cerium monoxide (CeO) [Fm-3m]; r2SCAN meta-GGA; mean Fermi speed 2.100 10⁵ m/s
ordered In0.5Ga0.5Se [P4/mmm]; r2SCAN meta-GGA (remark: doubtful); mean Fermi speed 8.459 10⁵ m/s
NaSn3 [Pm-3m], +2.4% uniaxial strain along [001], other dimensions held; DFT (PBE) (remark: doubtful); mean Fermi speed 6.906 10⁵ m/s
AuAg2Sb [P-6m2]; DFT (PBEsol) (remark: doubtful); mean Fermi speed 9.669 10⁵ m/s
MoAl [Cmmm], +4.5% uniaxial strain along [100], other dimensions held; DFT (PBEsol) (remark: doubtful); mean Fermi speed 5.786 10⁵ m/s; E_strained − E_unstrained 25.39 meV/atom
AuCu3-type ScIn3 [Pm-3m], -3.6% uniaxial strain along [111], other dimensions held; DFT (PBEsol) (remark: doubtful); mean Fermi speed 5.705 10⁵ m/s; E_strained − E_unstrained 10.88 meV/atom
ordered Sn0.5Ge0.5 [P6_3/mmc]; DFT-LDA (remark: doubtful); mean Fermi speed 10.19 10⁵ m/s; energy relative to the I-4m2 phase 41.53 meV/atom
LaY [R-3m]; DFT (PBE); mean Fermi speed 3.348 10⁵ m/s
InSn [P6_3/mmc]; MS2 (remark: doubtful); mean Fermi speed 11.05 10⁵ m/s
MnTe [P63/mmc], +1.5% biaxial strain in the (11-20) plane, other dimensions held; PBE+rVV10L; mean Fermi speed 3.403 10⁵ m/s; largest atomic spin magnetic moment 3.794 Bohr magnetons [expt.: MnTe (P63/mmc): ordered moment = 4.62 μB (for Mn, at 2 K, by neutron diffraction, on a single crystal)]
LaIn3 [Pm-3m]; DFT (PBE) (remark: doubtful); mean Fermi speed 5.916 10⁵ m/s
trinickel aluminide (Ni3Al) [Fm-3m]; WC; mean Fermi speed 2.987 10⁵ m/s
LuPd2 [I4/mmm]; DFT (PBE) (remark: doubtful); mean Fermi speed 3.966 10⁵ m/s
GdScTe2 [R-3m]; SCAN; mean Fermi speed 4.644 10⁵ m/s; largest atomic spin magnetic moment 6.979 Bohr magnetons
L12 Pd3Au [Pm-3m], +2% biaxial strain in the (110) plane; PW91 (remark: doubtful); mean Fermi speed 2.470 10⁵ m/s
B2 IrAl [Pm-3m]; PW91 (remark: doubtful); mean Fermi speed 3.589 10⁵ m/s
alpha-LiBi, at 2 GPa; DFT (PBE); mean Fermi speed 14.42 10⁵ m/s
Au3Bi [Fm-3m]; r2SCAN meta-GGA; mean Fermi speed 11.05 10⁵ m/s
InGaNSb [R3m], +0.8% biaxial strain in the (10-10) plane; DFT (PBEsol) (remark: doubtful); mean Fermi speed 4.131 10⁵ m/s; E_strained − E_unstrained 0.938 meV/atom
SrCuOS [Pmmm]; DFT (PBEsol); mean Fermi speed 4.953 10⁵ m/s
AlVGe2 [R3m]; TPSS; mean Fermi speed 2.304 10⁵ m/s
β-brass (CuZn) [Pm-3m]; DFT (PBEsol) (remark: doubtful); mean Fermi speed 13.53 10⁵ m/s
L11 NiCu; DFT (PBEsol); mean Fermi speed 3.495 10⁵ m/s; energy relative to the P4/mmm phase -38.06 meV/atom
NbRu [P4/mmm]; DFT (PBEsol); mean Fermi speed 4.659 10⁵ m/s